Calculations on delafossite CuInO2 (R-3m) with HSE06 yield a computed direct band gap of 2.647 eV.

Calculations on Sn3Ge3Se2Te4 (Cm) (at 6 GPa) with LDA (remark: doubtful: the gap is so narrow that the bands may be crossed or inverted) yield a computed direct band gap of 0.154 eV.

With DD-r²SCANH, we obtain for In2S3 (R-3c) (+1% biaxial strain in the (10-10) plane, other dimensions held) a computed direct band gap of 1.808 eV. In the lab, unstrained In2S3 (β, tetragonal, spinel type, I41/amd) shows a smallest direct gap of 2.03 eV.

With HSE06, we obtain for c-zirconium(IV) nitride (+1% biaxial strain in the (001) plane) a computed direct band gap of 1.478 eV, a strain energy per atom of 2.926 meV/atom and an average in-plane stress (tensile positive) of 4.023 GPa. Experiment gives unstrained Zr3N4 (cubic (c-Zr3N4), I-43d) a band gap of 1.6 eV.

With HSE06, we obtain for YInGaAlAs4 (Pm) a computed direct band gap of 1.351 eV and a harmonic average of the effective mass of holes over crystal directions of 0.761 m0.

Calculations on aluminum nitride (AlN) (R3m) with sX-LDA yield a computed direct band gap of 5.147 eV. Experiment gives AlN (F-43m) a smallest direct gap of 5.93 eV (film, spectroscopic ellipsometry).

Calculations on GaBP2 (P-4m2) (-0.5% uniaxial strain along [001]) with r2SCAN yield a computed direct band gap of 0.976 eV.

Calculations on CsBiSeTe (R3m) with HSEsol yield a computed direct band gap of 1.913 eV.

Calculations on ZrTiPt2Si2 (P-4m2) (-1.6% biaxial strain in the (100) plane) with B1WC yield a computed direct band gap of 1.971 eV.

With DD-r²SCANH, we obtain for MgCd3Zn2Se6 (P3m1) (+0.8% biaxial strain in the (11-20) plane) a computed direct band gap of 2.218 eV.

With vdW-DF3-opt1, we obtain for scandium(III) selenide (Sc2Se3) (Pnma) (+4.5% biaxial strain in the (001) plane, other dimensions held) a computed direct band gap of 0.292 eV. Experiment gives unstrained Sc2Se3 (Fddd) a band gap of 2.13 eV.

Calculations on RbLiZnO2 (P3m1) (on the lattice of KLiZnO2) with PBEsol yield a computed direct band gap of 2.031 eV.

With evGW@r²SCAN, we obtain for ordered As2Se1.5Te1.5 (Cm) (-3% biaxial strain in the (100) plane) a computed direct band gap of 0.817 eV.

With AM05, we obtain for SrH4O2BrCl (Cm) a computed direct band gap of 5.133 eV.

With r2SCAN, we obtain for Cs3NaTe (Pm-3m) a computed direct band gap of 0.736 eV.

With PBEsol+D3, we obtain for AgBiF4 (I41/amd) (+0.8% biaxial strain in the (001) plane) a computed direct band gap of 2.805 eV.

Calculations on Pb6SnTe7 (R-3m) with SOGGA11 yield a computed direct band gap of 0.512 eV.

Calculations on RhPSe (P213) with HSE06 yield a computed direct band gap of 2.136 eV.

Calculations on berndtite (tin(IV) sulfide) (P-3m1) (+4.5% shear strain between [11-20] and [1-100]) with r²SCAN+rVV10 yield a computed direct band gap of 2.176 eV. As measured, unstrained SnS2 (CdI2 type (C6), P-3m1) has a smallest direct gap of 2.88 eV (direct transition, optical absorption).

Calculations on ordered AlAs0.5Sb0.5 (P3m1) (-0.5% biaxial strain in the (0001) plane) with r²SCAN+rVV10 yield a computed direct band gap of 0.785 eV.

With LDA, we obtain for magnesium tin nitride (MgSnN2) (I-42d) (-1% uniaxial strain along [100]) a computed direct band gap of 1.046 eV. As measured, unstrained MgSnN2 (alloy, Fm-3m) has a band gap of 2.3 eV.

Calculations on Zr2Pt2PbSi (R3m) with r2SCAN yield a computed direct band gap of 1.397 eV.

With HSE06, we obtain for SnHf2S2Se4 (C2) a computed direct band gap of 1.279 eV.

Calculations on BeZnO2 (I-42d) with HSE06 yield a computed direct band gap of 4.589 eV.

With DD-r²SCANH, we obtain for Li2SrTe2 (P-3m1) a computed direct band gap of 4.486 eV.

Calculations on silicon dioxide (SiO2) (C2221) (at 4 GPa) with HSE06 yield a computed direct band gap of 7.761 eV. As measured, SiO2 (P42/mnm) at ambient pressure has an optical gap of 8.75 eV (single crystal, 290 K, optical absorption threshold).

With LDA, we obtain for trigonal GST-147 (+0.75% uniaxial strain along [11-20]) a computed direct band gap of 0.198 eV.

With CAM-B3LYP, we obtain for CdZn3Te4 (P-4m2) (+1.6% biaxial strain in the (001) plane) a computed direct band gap of 4.258 eV.

With HSE06, we obtain for FrKF2 (R-3m) a computed direct band gap of 7.067 eV.

Calculations on Na2LaAgI6 (P-3m1) with HSE06 yield a computed direct band gap of 3.805 eV, an elastic constant C11 of 8.13 GPa, an elastic constant C12 of 5.43 GPa, an elastic constant C13 of 1.16 GPa, an elastic constant C33 of 11.39 GPa and an elastic constant C44 of -0.41 GPa.

Calculations on HgSb2Te2Cl2 (C2/m) with DD-r²SCANH yield a computed direct band gap of 1.193 eV.

With DD-RSH-CAM, we obtain for KAgF6 (R-3m) a computed direct band gap of 6.422 eV.